First-principles data

r2SCAN+rVV10 run on monoclinic ordered Hg₀.₅Zn₀.₅Se (Cm, no. 8), (010)-oriented surface, 10.3 Å film finished: electron affinity = 4.54 eV
PBEsol run on tetragonal Mn₂Ir₉Rh intermetallic (P4/mmm, no. 123), Zn dopant on a Rh site, 1 in 4 finished: substitution energy = -0.05 eV
HISS run on rock-salt NpN, (001)-oriented surface, 9.6 Å film finished: calculated band gap = 0.00 eV [experiment: bulk NpN (NaCl type, Fm-3m): band gap 0 eV (metallic, no gap)]
r2SCAN run on orthorhombic tantalum vanadium oxide (TaVO₅) (Pnma, no. 62), As dopant on an O site (site 1 of 4), 1 in 20 (remark: doubtful) finished: net spin moment of the cell = 0.500 μB, largest spin moment on one atom = 0.234 μB
HSE06 run on trigonal Ca₃Mg₆SbP₂As₃ (P31m, no. 157) finished: energy of mixing from CaMg2PAs and CaMg2SbAs in the P3m1 structure = 4.858 meV/atom
LDA run on tetragonal rhodium cobalt sulfide (RhCo₈S₈) (I4/mmm, no. 139), Zn dopant on a Co site, 1 in 16 (remark: doubtful: it includes the strain energy of another functional's geometry) finished: substitution energy = 1.51 eV
HSE06 run on cubic zinc lead selenide (ZnPb₃Se₄) (Pm-3m, no. 221) finished: calculated band gap = 0.00 eV
PET-OMat-S (machine-learned potential) run on tetragonal strontium palladium silicide (SrPd₄Si₄) (I4/m, no. 87) finished: bulk modulus = 104 GPa
mBEEF run on trigonal barium cobalt oxide (Ba₅Co₅O₁₄) (P-3m1, no. 164), S dopant on an O site (site 1 of 3), 1 in 14 finished: net spin moment of the cell = 11 μB, largest spin moment on one atom = 2.939 μB
MACE-MPA-0 (machine-learned potential) run on trigonal Hf₃Rh₂In₃ intermetallic (P31m, no. 157), neutral antisite Hf on the Rh sublattice, 48-atom cell, from the pure elements finished: formation energy = 2.89 eV
EAM (force field) run on HfGa2-type TiAl₂ finished: volume = 16.6 Å³ per atom [experiment: TiAl2 (Cmmm): volume 16.09 Å³/atom (diffraction)]
TASK run on orthorhombic NbO₂I (Pnma, no. 62), sheet, 2 layers finished: share of 589 nm light that the free film absorbs = 2.609 %, share of 193 nm light that the free film absorbs = 24.54 %